Computed values

Q: What does PBEsol give for a Se substitutional on Te (4-fold site) in Ti$_4$SnTe$_8$ (R$\bar{3}$m) (1 in 16)?
A: The substitution energy is -0.72 eV.

Q: What does PBEsol give for MgAs$_2$P$_2$ (P2$_1$/c)?
A: The bulk modulus is 53 GPa.

Task: estimate the AM05 result for a neutral In self-interstitial in Ca$_2$InBi$_5$ (I4/mmm) (32-atom cell).
Answer: density of states within about 0.4 eV of the Fermi level 0.483 states/eV per atom

Q: What does PBEsol give for a Zn substitutional on In in H$_2$InAsO$_5$ (P$\bar{1}$) (1 in 4)?
A: The net spin moment of the cell is 1 μB and the largest spin moment on one atom is 0.286 μB.

Task: estimate the HSE06 result for an Ag substitutional in body-centered cubic V (1 in 54) (remark: doubtful).
Answer: substitution energy -0.01 eV

Q: What does r2SCAN+SOC give for TiTa$_5$W$_6$(0 0 1) surface (Immm) (20.3 Å film)?
A: The density of states within about 0.2 eV of the Fermi level is 0.954 states/eV per atom.

Task: estimate the r²SCAN result for LaY$_5$N$_6$ (C2/m).
Answer: elastic Debye temperature 573.6 K

Task: estimate the PBEsol result for Ta$_3$V$_2$Mo$_3$ (Immm).
Answer: density of states within about 0.2 eV of the Fermi level 0.842 states/eV per atom, shear modulus (Hill average) 87.24 GPa, Young's modulus (Hill average) 232.4 GPa, Poisson's ratio (Hill average) 0.332, longitudinal speed of sound in a polycrystal 5.279 km/s and transverse speed of sound in a polycrystal 2.648 km/s

Q: What does r2SCAN+rVV10 give for NiC$_2$N$_2$S$_2$ (C2/m)?
A: The lattice constant a is 10.40 Å, the lattice constant b is 3.610 Å and the lattice constant c is 6.065 Å.
In experiments on it, a = 10.476, b = 3.628, c = 6.165 Å (single crystal, single-crystal X-ray diffraction, on the paper's own axes).

Task: estimate the MACE-MPA-0+D3(BJ) (machine-learned potential) result for a Bi substitutional on Si (site 1 of 2) in SiSe$_2$ (P2$_1$/c) (1 in 8).
Answer: substitution energy 1.12 eV

Task: estimate the PET-OMAD-S (machine-learned potential) result for Ti5ReMo2 (Pmm2).
Answer: bulk modulus 142 GPa

Task: estimate the r²SCAN result for a (010) film of FrNa$_2$Bi (about 8 Å thick (on the ordered crystal's own axes)).
Answer: electron affinity 2.23 eV